First-principles data

At the HSE03 level, Ba2PI (space group P-3m1, #164) shows a computed direct band gap of 1.953 eV. At the HSE level, Li5AgH4At2 (space group C222, #21) shows a computed direct band gap of 2.724 eV and a direction-averaged hole mass m_h (harmonic mean) of 0.435 m_e. At the GW (G0W0 from HSE06) level, ScInSe2 (space group P6_3/mmc, #194) (+2% (0001) biaxial strain) shows a computed direct band gap of 2.142 eV. At the CAM-B3LYP level, BeMg3Te4 (space group Cm, #8) ([010] axis strained by -1.5%, remaining dimensions unchanged) shows a computed direct band gap of 5.959 eV. At the HSE level, AuInTe2 (space group P1, #1) (+1.6% (001) biaxial strain) shows a computed direct band gap of 1.574 eV, an elastic strain energy of 2.679 meV per atom and a mean biaxial stress (tension positive) of 0.778 GPa. At the OFR2 level, BeZn2SeTeS (space group Cm, #8) shows a computed direct band gap of 1.680 eV. At the HSE06@PBE level, NaBaP (space group P-62m, #189) shows a computed direct band gap of 1.561 eV. At the HSE level, ZnBi2ZrO6 (space group R3, #146) shows a computed direct band gap of 4.392 eV. According to r²SCAN, LT-ZrMo2O8 (+1% uniaxial deformation along [010]) has a computed direct band gap of 3.800 eV. According to CAM-B3LYP, BaPb3Ga4O10 (space group P1, #1) has a computed direct band gap of 6.504 eV. At the HISS level, ZnPbP2 (space group I-42d, #122) (+3% (001) biaxial strain) shows a computed direct band gap of 0.711 eV, an elastic strain energy of 13.89 meV per atom and a mean biaxial stress (tension positive) of 3.189 GPa. At the LAK level, ZnAlSbTe (space group R3m, #160) shows a computed direct band gap of 1.860 eV. At the HISS level, SrCuSeF (space group P4/nmm, #129) (+2% uniaxial deformation along [110]) shows a computed direct band gap of 2.922 eV, an elastic strain energy of 1.436 meV per atom and a uniaxial stress (+ tensile, − compressive) of 1.241 GPa. In the lab, SrCuSeF (P4/nmm) shows an optical gap of 2.8 eV (at an unstated temperature, by optical transmission, on a film). According to r²SCAN, K2MgGeTe4 (space group I-42m) has a computed direct band gap of 1.056 eV. According to RS-DDH+SOC, Hf3Pt2SSe9 (space group P3m1, #156) (-1% uniaxial deformation along [1-100]) has a computed direct band gap of 1.392 eV. At the DFT-LDA level, NaHS (space group I4/m, #87) (+1.2% (001) biaxial strain) shows a computed direct band gap of 2.699 eV.